DFT results

DFT-PBE gives a 2D sheet of 3R-TaS2 (2-layer stack) a workfunction of 6.0 eV. Measurements on TaS2 (P63/mmc) find a work function of 5.6 eV.
DFT-r2SCAN predicts that a (1 0 0) slab of ordered Mg0.2Hg0.6Zn0.2Te (Imm2, No. 44) (6.8 Å slab) has an E_vac − E_CBM of 3.9 eV.
DFT (LDA) gives ScPb2NbO6 (Amm2) a calculated bandgap of 2.7 eV. In experiments on ScPb2NbO6 (alloy, Pm-3m), the band gap is 3.2 eV (optical absorption edge).
DFT-HSE06 gives a neutral silicon-on-germanium antisite defect (next to 3 Ge and 1 Si) in ordered Si0.5Ge0.5 (P3m1, No. 156) (supercell size: 32 atoms) a calculated largest energy gap near the Fermi level of 1.060 eV and a calculated energy of the lowest unoccupied state relative to the highest occupied state of 1.060 eV. Experiment gives Si0.5Ge0.5 (alloy, amorphous) an optical gap of 1.45 eV (film, hydrogenated a-Si,Ge:H, about 50 at.% Ge, glow discharge, Tauc plot).
DFT-PBEsol predicts that a titanium-for-scandium substitution in C15 ScNi2 (1/8 substitution) has a ΔE_sub of 0.6 eV.
GLLB-SC predicts that a (11-20) slab of ordered Mg0.5Zn0.5O (P-6m2, No. 187) (3.5 Å slab) has a calculated smallest valence-to-conduction band gap at the same k-point of 4.879 eV. As measured, Mg0.5Zn0.5O (alloy, P63mc) has a band gap of 4.5 eV (film).
r2SCAN+rVV10 gives a 2D sheet of Janus SnSSe (2-layer stack) (remark: doubtful) an E_vac − E_VBM of 6.7 eV.
RPBE predicts that a (11-20) slab of ordered Hg0.5Cd0.5Se (P3m1, No. 156) (6.6 Å slab) has an E_vac − E_VBM of 5.6 eV.
DFT-r2SCAN gives a (1 0 1) slab of LaCo2Ge2 (I4/mmm, No. 139) (11.4 Å slab) a density of states N(E) averaged over approximately E_F ± 0.2 eV of 0.838 states/eV per atom.
DFT-PBEsol gives a (1 0 0) slab of TaMo (Cmmm, No. 65) (9.6 Å slab) an E_surf of 3.6 J/m2.
rSCAN gives a (0 0 1) slab of PbCl2-type ThS2 (Pnma, No. 62) (12.8 Å slab) an E_vac − E_CBM of 3.5 eV.
optB86b-vdW predicts that a (0 1 0) slab of ordered NiGe0.5Si0.5 (P2_1/m, No. 11) (5.1 Å slab) has a workfunction of 4.7 eV.
DFT-r2SCAN gives NaGaF4 (Cmcm, No. 63) a calculated bandgap of 5.9 eV.
DFT-r2SCAN gives a (0 0 1) slab of InSb (Pa-3, No. 205) (7.9 Å slab) an E_vac − E_VBM of 4.7 eV. Experiment gives InSb (F-43m) an ionisation energy of 4.8 eV (photoemission threshold).
DFT-PBEsol gives SnGeSi2O8 (P1) (remark: doubtful) a cell length a of 4.998 Å and an average distance between Ge and its 4 nearest neighbours of 1.767 Å.
DFT-r2SCAN gives an arsenic-for-germanium substitution in ordered Sn0.25Si0.25Ge0.5 (I-42d, No. 122) (1/16 substitution) a cell length a of 5.873 Å, a lattice parameter c of 11.50 Å, an average distance from the dopant site to its 4 nearest neighbors of 2.575 Å and a relative change in mean atomic volume of 0.688 %.